Calculated properties

r2SCAN predicts that Ag replacing Mg in Li2CaMgCl6 in R3, No. 146 (1 in every 4 substituted) has a unit cell dimension a of 6.493 Å, a cell length c of 17.90 Å, an average distance from the dopant site to its 6 nearest neighbors of 2.606 Å and a lattice volume change on a per-atom basis of 0.650 %.
r2SCAN gives Nb replacing vanadium in SrVSi2O7 in P21/m, No. 11 (1 in every 4 substituted) a unit cell dimension a of 5.337 Å, a cell length b of 7.061 Å, a cell length c of 7.767 Å, an average nearest-neighbor distance at the doped site of 1.751 Å and a lattice volume change on a per-atom basis of 0.881 %.
PBEsol gives Fe2O3 in R-3c, No. 167 a unit cell dimension a of 4.729 Å, a cell length c of 13.27 Å, a density of 6.191 g/cm^3, a mean nearest-neighbor separation of 1.880 Å and a shortest interatomic distance d_min of 1.880 Å. Experiment gives it a = 5.04, c = 13.76 Å (hematite) and a density of 5.26 g/cm³ (hematite, specific gravity).
r2SCAN gives Sn replacing Ga (site 5 of 6) in InGa6As6Sb in Cm, No. 8 (1 in every 18 substituted) a unit cell dimension a of 7.155 Å, a cell length b of 4.133 Å, a cell length c of 23.66 Å, an average distance from the dopant site to its 4 nearest neighbors of 2.656 Å and a lattice volume change on a per-atom basis of 1.766 %.
HSE06 predicts that Ge3Si2C3 in Fmm2, No. 42 has a unit cell dimension a of 6.689 Å, a cell length b of 6.769 Å and a cell length c of 9.401 Å.
r2SCAN gives PbSb2O6 in P-31m a unit cell dimension a of 5.318 Å, a cell length c of 5.405 Å, a density of 6.857 g/cm^3, a mean nearest-neighbor separation of 2.062 Å and a mean interatomic distance between antimony and its 6 nearest neighbouring atoms of 1.998 Å. Measurements on PbSb2O6 (P-31m) find a = 5.298, c = 5.375 Å (hexagonal, X-ray diffraction).
PBEsol gives P substituting for O (next to 1 Nb and 2 Sc) in wolframite-type ScNbO4 in P2/c (1 in 16) a unit cell dimension a of 4.858 Å, a cell length b of 5.801 Å, a cell length c of 5.140 Å, an average distance from the dopant site to its 3 nearest neighbors of 2.429 Å and a lattice volume change on a per-atom basis of 4.644 %.
r2SCAN gives Te replacing Sb (site 1 of 3) in ordered Ga0.8Al0.2Sb in I-4m2, No. 119 (1 in every 15 substituted) a unit cell dimension a of 4.365 Å, a cell length c of 30.77 Å, an average distance from the dopant site to its 4 nearest neighbors of 2.760 Å and a lattice volume change on a per-atom basis of 1.164 %.
r2SCAN gives CeMo2CSi2 in P4/mmm, No. 123 a unit cell dimension a of 4.212 Å and a cell length c of 5.335 Å. Experiment gives it a = 4.213, c = 5.376 Å (tetragonal CeCr2Si2C-type).
r2SCAN gives Pd replacing Ir (site 3 of 4) in Hf2ZrIr9 in P4/mmm, No. 123 (2.78% Pd-doped) a unit cell dimension a of 3.948 Å, a cell length c of 11.84 Å, an average distance from the dopant site to its 12 nearest neighbors of 2.799 Å and a lattice volume change on a per-atom basis of 0.072 %.
PBEsol predicts that N replacing S (site 2 of 3) in ordered PbS0.5Se0.5 in Pm, No. 6 (1 in every 6 substituted) has a unit cell dimension a of 5.974 Å, a cell length b of 5.975 Å, a cell length c of 9.446 Å, an average distance from the dopant site to its 6 nearest neighbors of 2.749 Å and a lattice volume change on a per-atom basis of -2.253 %.
r2SCAN gives Sn replacing Si in Ta3Si2 in P4/mbm, No. 127 (1 in every 12 substituted) a unit cell dimension a of 6.733 Å, a cell length c of 3.519 Å, an average distance from the dopant site to its 9 nearest neighbors of 2.746 Å and a lattice volume change on a per-atom basis of 2.132 %.